Simulation summary

BaGa2Ge2O8 [P21/c] was studied in DFT (LDA), where its static k value equals 7.6. Experimentally, BaGa2Ge2O8 (P21/c) has a static permittivity of 7 (P21/a, ceramic, at ~13 GHz, 98% dense).
Within B3LYP, LiGdF4 [I41/a] is found to have a static k value of 8.0.
Within hybrid DFT (HSE06), perovskite YbFeO3 is found to have a static k value of 28.6.
Within r2SCAN+U, with PBEsol+U's ε∞, CoGa2O4 [Imma] is found to have a static k value of 11.1. Measurements on CoGa2O4 (spinel, Fd-3m) find a static permittivity of 9.2 (single crystal, 0.2-9.2 GHz).
Ba2ZnWO6 [Fm-3m] was studied in DFT (r2SCAN), where its static k value equals 29.7. Measurements on it find a static permittivity of 29.1 (ceramic, at 6.8 GHz, sintered at 1330 C).
inverse spinel CuFe2O4 [Imma] was studied in r2SCAN, with HSE06's ε∞, where its static k value equals 18.3. When CuFe2O4 (phase not stated) is measured, the static permittivity is 9.29 (298 K, at 6.6 cm wavelength, quenched from 1000 °C).
alpha-NbO2 was studied in PBE+D3, where its static k value equals 43.1. As measured, NbO2 (I41/a) has a static permittivity of 17.5 (low-temperature tetragonal, along c, 298 K, IR reflectance oscillator fit).
PbO [P4/nmm] was studied in r2SCANh, where its static k value equals 14.1. In the lab, it shows a static permittivity of 25.9 (tetragonal).
delafossite CuAlO2 [R-3m] was studied in revPBE+D3, where its static k value equals 9.6. In the lab, CuAlO2 (R-3m) shows a static permittivity of 9.3 (single crystal, in the basal plane, infrared reflectance and fringe fit).
Within HSE06+D3, InN is found to have a static k value of 11.7. When it is measured, the static permittivity is 13.1.
Ba5Ta4O15 [P-3m1] was studied in RPBE, where its static k value equals 96.9. Experimentally, it has a static permittivity of 28 (powder, microwave resonator).
C [Fd-3m] was studied in revPBE+D3, where its static k value equals 5.8. In the lab, it shows a static permittivity of 5.7 (diamond, dc).
spinel ZnGa2O4 [Fd-3m] was studied in BLYP, where its static k value equals 12.7. Experiment gives ZnGa2O4 (Fd-3m) a static permittivity of 10.5 (microwave Hakki-Coleman resonator).
MnWO4 [P2/c] was studied in hybrid DFT (HSE06), where its static k value equals 15.6. In the lab, it shows a static permittivity of 14.3 (298 K, component 22, at 5 to 500 kHz).
zinc-blende GaP [F-43m] was studied in r2SCAN+D3, where its static k value equals 11.2. Experimentally, it has a static permittivity of 10.7 (table mostly at 300 K).
Within r2SCAN+rVV10, GaSb is found to have a static k value of 16.3. When it is measured, the static permittivity is 15.7 (300 K).
CaC2-type BaO2 was studied in r2SCAN+D4, where its static k value equals 13.6. When it is measured, the static permittivity is 10.7 (298 K, at 2 MHz).
Bi4Si3O12 [I-43d] was studied in B3LYP, where its static k value equals 14.4. Experiment gives Bi4Si3O12 (I-43d) a static permittivity of 13.7 (single crystal, dielectric measurement versus frequency).
monazite-(Nd) (NdPO4) was studied in PBE0, where its static k value equals 10.9. In experiments on it, the static permittivity is 10.3 (ceramic, microwave frequency).
Within r2SCAN+D4, 2H-ZnS is found to have a static k value of 8.3. Measurements on ZnS (β, F-43m) find a static permittivity of 8.3.
Within r2SCAN0, orthorhombic GeS [Pnma] is found to have a static k value of 13.0. In experiments on it, the static permittivity is 25.1 (along c).
ZnO was studied in DFT-PBE, where its static k value equals 10.8. As measured, ZnO (P63mc) has a static permittivity of 9 (300 K, bulk).
Within HSE06+D3, BaTe4O9 [C2/c] is found to have a static k value of 17.6. In the lab, BaTe4O9 (monoclinic) shows a static permittivity of 17.5 (ceramic, microwave frequency).
Within BLYP, beryllonite (NaBePO4) is found to have a static k value of 7.5.
CaSi2B2O8 [Pnma] was studied in DFT-PBE, where its static k value equals 7.8. In the lab, CaSi2B2O8 (Pnma) shows a static permittivity of 6.74 (by parallel-plate capacitance, on a single crystal).
Within revPBE+D3, wolframite-type MgMoO4 is found to have a static k value of 15.2. As measured, MgMoO4 (C2/m) has a static permittivity of 7.07 (ceramic, microwave frequency).
rock-salt NiO was studied in PBEsol+U (remark: on the crystal relaxed again in that), where its static k value equals 11.5. Experiment gives it a static permittivity of 11.9 (298 K).
NaI [Fm-3m] was studied in revPBE, where its static k value equals 9.9. Measurements on it find a static permittivity of 7.28 (NaCl structure, 288 K, at 1 MHz).
Within PBE+D3, rhombohedral B4C [R-3m] is found to have a static k value of 9.2. When B4C (R-3m) is measured, the static permittivity is 10 (rhombohedral).
antiferroelectric orthorhombic PbHfO3 was studied in DFT-PBEsol, where its static k value equals 88.9. When it is measured, the static permittivity is 90 (powder).
Within hybrid DFT (HSE06), GdFeO3 [Pnma] is found to have a static k value of 27.4.
Within r2SCAN+D4, SmAlO3 [Pnma] is found to have a static k value of 18.9. Experimentally, it has a static permittivity of 19.